First-principles data

In the lab, BaO (Fm-3m) shows a shear modulus of 35.4 GPa, a C11 of 125.7 GPa (single crystal, 293 K, ultrasonic), a C12 of 50 GPa and a C44 of 35.5 GPa (single crystal, 293 K, ultrasonic).
Q: What does PBE give for NaCl-type barium oxide?
A: The directionally averaged hole effective mass (harmonic mean) is 1.050 m_e, the isotropic shear modulus μ (Hill approximation) is 35.45 GPa, the isotropic Young's modulus in the Voigt–Reuss–Hill (VRH) scheme is 90.93 GPa, the c<sub>11</sub> is 116.8 GPa, the c<sub>12</sub> is 46.04 GPa and the c<sub>44</sub> is 35.49 GPa.

Task: estimate the optB86b-vdW result for ScGaN<sub>2</sub> (scandium gallium nitride) [R-3m] (remark: doubtful).
Answer: directionally averaged hole effective mass (harmonic mean) 0.631 m_e

Task: estimate the mBJ result for rutile hafnium oxide [P4<sub>2</sub>/mnm].
Answer: directionally averaged hole effective mass (harmonic mean) 2.286 m_e

Task: estimate the WC result for GeSi<sub>3</sub> [P3m1].
Answer: directionally averaged hole effective mass (harmonic mean) 0.200 m_e

Q: What does PBE+rVV10L give for wurtzite boron phosphide [P6<sub>3</sub>mc]?
A: The directionally averaged hole effective mass (harmonic mean) is 0.363 m_e.

Q: What does PBEsol give for YGaN<sub>2</sub> (yttrium gallium nitride) [P-4m2] (under biaxial strain of +0.75% in the (110) plane)?
A: The directionally averaged hole effective mass (harmonic mean) is 1.374 m_e, the isotropic shear modulus μ (Hill approximation) is 32.68 GPa, the isotropic Young's modulus in the Voigt–Reuss–Hill (VRH) scheme is 90.74 GPa, the elastic strain energy is 0.535 meV/atom and the direction-averaged in-plane stress σ<sub>ip</sub> (positive for tension) is 0.801 GPa.

Q: What does r²SCAN give for AlBN<sub>2</sub> [P-4m2] (under biaxial strain of +1% in the (110) plane)?
A: The directionally averaged hole effective mass (harmonic mean) is 0.696 m_e, the elastic strain energy is 2.324 meV/atom and the direction-averaged in-plane stress σ<sub>ip</sub> (positive for tension) is 4.717 GPa.

Q: What does revPBE give for TiSiC<sub>2</sub> [P-4m2]?
A: The directionally averaged hole effective mass (harmonic mean) is 1.227 m_e.

Task: estimate the MS2 result for BeZnS<sub>2</sub> (beryllium zinc sulfide) [P3m1].
Answer: directionally averaged hole effective mass (harmonic mean) 0.577 m_e

Q: What does PBEsol give for GaBPSb [P3m1]?
A: The directionally averaged hole effective mass (harmonic mean) is 0.235 m_e, the isotropic shear modulus μ (Hill approximation) is 65.49 GPa, the isotropic Young's modulus in the Voigt–Reuss–Hill (VRH) scheme is 158.8 GPa, the c<sub>11</sub> is 193.3 GPa and the c<sub>12</sub> is 49.02 GPa.

Q: What does WC give for antifluorite rubidium selenide [Fm-3m] (under biaxial strain of -2.25% in the (001) plane) (remark: doubtful)?
A: The directionally averaged hole effective mass (harmonic mean) is 2.233 m_e.

Task: estimate the LDA result for GaAlN<sub>2</sub> (gallium aluminum nitride) [Pmc2<sub>1</sub>].
Answer: directionally averaged hole effective mass (harmonic mean) 0.611 m_e

Task: estimate the LDA result for In<sub>2</sub>AlN<sub>3</sub> (indium aluminum nitride) [I-4m2].
Answer: directionally averaged hole effective mass (harmonic mean) 0.223 m_e

Task: estimate the LDA result for calcite-type scandium borate [R-3c] (at 4.5 gigapascals) (remark: doubtful).
Answer: directionally averaged hole effective mass (harmonic mean) 1.600 m_e

Q: What does PBE give for Y2ScInN4 [R-3m]?
A: The directionally averaged hole effective mass (harmonic mean) is 0.567 m_e.

Q: What does PBE give for MgO [Fm-3m] (+1.6% uniaxial strain along [001], other dimensions held)?
A: The directionally averaged hole effective mass (harmonic mean) is 0.855 m_e.